{"formula": "KRhCd3", "sg": "Imma", "xc": "r²SCAN+rVV10", "volume [Å³/atom]": 27.1}
{"formula": "BeZn₇Cd₈Te₁₂Se₄", "sg": "P1", "xc": "HSEsol", "volume [Å³/atom]": 28.8}
{"formula": "ScCs₃Se₃", "sg": "C2/m", "xc": "DFT (r2SCAN)", "volume [Å³/atom]": 42.5}
{"formula": "Hf₂Sr₃O₇", "sg": "Ccce", "xc": "r²SCAN+rVV10", "volume [Å³/atom]": 14.4}
{"formula": "C14 Mg₂Y", "sg": "P6₃/mmc", "xc": "DFT (r2SCAN)", "volume [Å³/atom]": 26.0, "experiment": "volume = 25.65 Å³/atom (diffraction)"}
{"formula": "AlN", "xc": "r²SCAN+rVV10", "volume [Å³/atom]": 10.4, "experiment": "volume = 10.43 Å³/atom (diffraction)"}
{"formula": "Ti₆Ge₅", "sg": "Ibam", "xc": "DFT (r2SCAN)", "volume [Å³/atom]": 15.9, "experiment": "volume = 16.00 Å³/atom (diffraction)"}
{"formula": "Mn₂Tb₃C₆", "sg": "P6₃/m", "xc": "DFT (r2SCAN)", "volume [Å³/atom]": 13.0}